Calculated properties

compound, space group, system, method, remark, result, observed
Rb2CN2, C2/m, -, r²SCAN, -, volume per atom 21 Å³ per atom, -
strontium niobium oxide (Sr3Nb2O7), "I4/mmm, #139", -, r²SCAN, -, formation energy -3.1 eV per atom, -
half-Heusler MnAuSn, -, (111) slab, r²SCAN, "on the Mn side of (111), N next to Mn, H to Au and Mn", final-state energy for NH3 dissociation onto adjacent sites (r2SCAN) 0.03 eV, -
Ga5As3Te3, Pmm2, -, HSE, -, "hole Fermi surface complexity factor (HSE06) 1.8; m_h* in the lightest direction (HSE06) 0.18 m₀; HSE06-calculated hole mass m_h along the highest-mass direction 24.27 m₀; minimum same-k energy spacing between the topmost valence band and the next near the valence band maximum in HSE06 0.82 eV; assured p-type complexity factor at the HSE06 level 1.8; assured m*_DOS,h (HSE06) 0.65 m₀", -
bismuth antimonide (Bi3Sb), "R3m, #160", -, r²SCAN+rVV10, -, G 19 GPa; E 48 GPa, -
intermetallic CrPt2, "I4/mmm, #139", -, RPBE, on (001), RPBE electric double-layer capacitance 14.0 μF/cm²; PZC (RPBE) 0.19 V, -
WC-type zirconium monotelluride, -, (10-11) slab, r²SCAN, -, surface energy σ 1.1 J/m², -
full-Heusler Co2MnAl, -, -, r²SCAN, -, "RMS Fermi velocity v_F,rms 2.36 10⁵ m/s; ħω_p,a 2.24 eV; plasma frequency for light polarized along b 2.24 eV; Drude plasma frequency for E ∥ c 2.24 eV", -
magnesium titanium oxide (MgTi3O6), "R-3, #148", -, r²SCAN+U, -, volume per atom 11 Å³ per atom, -
lithium copper tantalum oxide (Li15CuTa16O48), "P-1, #2", -, r²SCANh, -, volume per atom 11 Å³ per atom, -
bismuth indium oxide (Bi3InO7), "C2221, #20", -, HSE, -, total magnetic moment per atom 0.0 μB per atom, -
Ag2Al13, P-1, -, r²SCAN, -, volume per atom 16 Å³ per atom, -
lithium gadolinium oxide (LiGdO2), "Pnma, #62", -, r²SCAN, without LO-TO splitting, maximum zone-center phonon frequency (no LO-TO splitting) 662 cm⁻¹, -
Li16Mn7TiTe8O48, "R3, #146", -, r²SCAN+U, -, B_0 156 GPa, -
monoclinic lithium metavanadate, -, -, an optimally tuned hybrid, -, calculated VBM–CBM gap 5.4 eV, "band gap 3.1 eV (powder, 295 K, diffuse reflectance)"
Bi2WO6, Pca21, -, r²SCAN+rVV10, -, volume per atom 13 Å³ per atom, "volume 13.53 Å³/atom (296 K, diffraction)"